DFT results

TeF6 [Im-3m], at p = 8 GPa / HSE06+D3 / lowest zone-center optical phonon frequency (negative if imaginary) -123.5 cm^-1
WNb [Cmmm] / r2SCAN / e-ph coupling constant 0.299 / electron mean free path λ (300 K) 14.09 nm
Ra3SrTe4 [Cmmm] / PET-MAD-S 1.6 (machine-learned potential) / VRH shear modulus G 12.85 GPa / E_VRH 33.11 GPa / Poisson's ratio (Hill) 0.288 / longitudinal wave velocity of the polycrystalline aggregate 2.721 km s⁻¹ / speed of sound (shear waves, polycrystal) 1.484 km s⁻¹ / θD^el 138.1 K
Zn3AuPd2 [P4/mmm], at p = 5 GPa / r2SCAN / relative volume change -3.044 %
SbOCl2Br [C2/m] / PET-OMAD-S+D3(BJ) (machine-learned potential) / bulk elastic modulus 24 GPa
Ir / PET-OMAD-S (machine-learned potential) / cell volume per atom 14 Å³ per atom; vs experiment: volume 14.15 Å³/atom (diffraction)
La2Mg3Ba [P4/mmm] / HSE06 / electronic density of states near the Fermi level (within about 0.2 eV) 0.826 states/eV per atom
Mo2W2Nb3Ta [I4mm] / HSE06 / cell volume per atom 17 Å³ per atom
Zn2Pd2SrBa [P-3m1] / HSE06 (remark: doubtful) / electronic density of states near the Fermi level (within about 0.2 eV) 0.314 states/eV per atom
SnCuPd2 [P4/mmm] / r2SCAN-L / cell volume per atom 16 Å³ per atom
CuZrBa [P4/nmm] / PBEsol / cell volume per atom 26 Å³ per atom
Zn5Hg2MgS8 [P3m1] / TASK / hole conductivity effective mass (directional harmonic mean) 0.647 m_e